Experimentally, WSi2 (I4/mmm) has a volume of 13.48 Å³/atom (diffraction). We ran DFT (LDA) on tetragonal WSi$_2$ and found that its atomic volume is 13.2 Å³/atom.

We ran PBE+D3(BJ) on WNbSe$_3$Te [P3m1] ((0001) biaxial strain, ε = +1.5%) and found that its atomic volume is 22.0 Å³/atom.

We ran DFT-PBEsol on Pb$_2$CuZr [P4/nmm] ((001) biaxial strain, ε = +1.2%) and found that its atomic volume is 21.4 Å³/atom.

We ran AM05 on ordered Mg$_{0.5}$Zn$_{0.5}$O [Pmn2$_1$] ((001) biaxial strain, ε = +0.8%) and found that its atomic volume is 12.1 Å³/atom.

When ordered Hf$_{0.5}$Ti$_{0.5}$O$_2$ [Pmn2$_1$] ((010) biaxial strain, ε = -3.6%) is calculated with MACE-MPA-0 (machine-learned potential), the atomic volume is 18.4 Å³/atom.

We ran GFN1-xTB (tight binding) on ordered In$_{0.1}$Ga$_{0.1}$Al$_{0.8}$As [Cm] ((100) biaxial strain, ε = +2%) and found that its atomic volume is 22.8 Å³/atom.

When ordered AlTe$_{0.25}$Se$_{0.5}$S$_{0.25}$ [P3m1] is calculated with PBE+D3(BJ), the atomic volume is 25.1 Å³/atom.

Experiment gives Pb4Pt (P4/nbm) a volume of 26.55 Å³/atom (diffraction). When Pb$_4$Pt [P4/nbm] is calculated with DFT-PBE, the atomic volume is 28.9 Å³/atom.

In experiments on Au (Fm-3m), the volume is 16.96 Å³/atom (diffraction). We ran DFT-PBE on Au [Fm-3m] and found that its atomic volume is 17.9 Å³/atom.

We ran DFT-PBEsol on ordered Cd$_{0.2}$Mg$_{0.8}$S$_{0.2}$Se$_{0.8}$ [Imm2] and found that its atomic volume is 26.3 Å³/atom.

When NbSi$_4$C$_3$Ge$_2$ [P3m1] is calculated with GFN1-xTB (tight binding), the atomic volume is 14.5 Å³/atom.

When TiSn3S3Se5 [Pm] is calculated with PBE+D3(BJ), the atomic volume is 23.5 Å³/atom.

Measurements on SrH2 (Pnma) find a volume of 14.93 Å³/atom (293 K, diffraction). When SrH$_2$ [Fm$\bar{3}$m] is calculated with DFT-PBEsol, the atomic volume is 16.2 Å³/atom.

When zinc-blende GaSb [F-43m] is calculated with DFT (LDA), the atomic volume is 27.8 Å³/atom.

When unstrained SiO2 (P3221) is measured, the volume is 12.56 Å³/atom (298 K, diffraction). When alpha-quartz SiO$_2$ (uniaxial strain ∥ [0001]: +1%) is calculated with Vashishta (force field), the atomic volume is 12.6 Å³/atom.

When Hf$_3$SnO$_8$ [P3m1] is calculated with DFT-PBEsol, the atomic volume is 29.5 Å³/atom.

When Al$_2$Nb$_5$C$_3$ [R$\bar{3}$m] is calculated with DFT-PBEsol, the atomic volume is 13.6 Å³/atom.

When CdMnSe2 [Pm] (+2% biaxial strain in the (100) plane) is calculated with DFT-r2SCAN, the atomic volume is 27.6 Å³/atom.

We ran DFT-PBEsol on MoZrN$_2$ [P$\bar{6}$m2] ((0001) biaxial strain, ε = +1%) and found that its atomic volume is 11.0 Å³/atom.

When Ca$_2$NCl [P$\bar{3}$m1] is calculated with DFT (LDA), the atomic volume is 17.9 Å³/atom.

When TaAgO3 (R3c) is measured, the volume is 12.10 Å³/atom (diffraction). When TaAgO$_3$ [Pm$\bar{3}$m] is calculated with DFT-PBE, the atomic volume is 12.7 Å³/atom.

We ran EAM (force field) on PdCo$_3$Fe$_4$ [Im$\bar{3}$m] (uniaxial strain ∥ [111]: +3%) and found that its atomic volume is 12.0 Å³/atom.

In the lab, TiPbO3 (P4mm) shows a volume of 12.68 Å³/atom (298 K, diffraction). When cubic TiPbO$_3$ is calculated with r2SCAN+rVV10, the atomic volume is 12.1 Å³/atom.

We ran BLYP on ordered Ga$_{0.5}$Al$_{0.5}$P [P3m1] (uniaxial strain ∥ [0001]: +1.6%) and found that its atomic volume is 22.4 Å³/atom.

In the lab, Pd2Sr (Fd-3m) shows a volume of 19.97 Å³/atom (diffraction). When cubic Laves phase Pd$_2$Sr is calculated with DFT-PBEsol, the atomic volume is 19.6 Å³/atom.

When Sb$_2$RuFeO$_6$ [C2/m] is calculated with MACE-MPA-0 (machine-learned potential), the atomic volume is 13.1 Å³/atom.

We ran AM05 on In$_2$Cu$_3$Ag$_3$ [Pmm2] and found that its atomic volume is 16.1 Å³/atom.

We ran PET-OMat-S+D3(BJ) (machine-learned potential) on ordered In$_{0.75}$Ga$_{0.25}$Se$_{0.75}$S$_{0.25}$ [P3m1] ((0001) biaxial strain, ε = -1.6%) and found that its atomic volume is 26.7 Å³/atom.

When wurtzite AlP [P63mc] is calculated with PET-OMAD-S (machine-learned potential), the atomic volume is 20.5 Å³/atom.

Experimentally, Zn (P63/mmc) has a volume of 15.21 Å³/atom (diffraction). When Zn [Fm$\bar{3}$m] is calculated with DFT-PBEsol, the atomic volume is 14.2 Å³/atom.

We ran MACE-MPA-0 (machine-learned potential) on GaInTe$_3$ [Cc] and found that its atomic volume is 34.5 Å³/atom.

We ran DFT (LDA) on Pb$_3$S$_2$Se [P$\bar{3}$m1] and found that its atomic volume is 25.3 Å³/atom.